DFT results

When delafossite LuAgO2 in R-3m is calculated with HSE06, the calculated band gap is 3.50 eV.
We ran HSE06 on CuCr2N3 in R-3m and found that its calculated band gap is 0.00 eV.
We ran HSE06 on monoclinic YHf2O5Cl in #14 and found that its calculated band gap is 5.59 eV.
When monoclinic Cu2ScInO4 in #10 is calculated with HSE06, the calculated band gap is 2.73 eV.
When monoclinic Sn2WO5 in #14 is calculated with HSE06, the calculated band gap is 2.86 eV.
We ran r2SCAN+rVV10 on PdS2 in Fd-3m and found that its calculated band gap is 0.79 eV. Experimentally, PdS2 (Pbca) has a band gap of 0.7 eV.
When B8 baria is calculated with GGA-PBEsol, the calculated band gap is 2.44 eV. In experiments on BaO (rocksalt, Fm-3m), the band gap is 4.0 eV.
We ran HSE06 on trigonal SrBi2O6 in #162 and found that its calculated band gap is 2.92 eV. When it is measured, the optical gap is 2.0 eV (diffuse reflectance).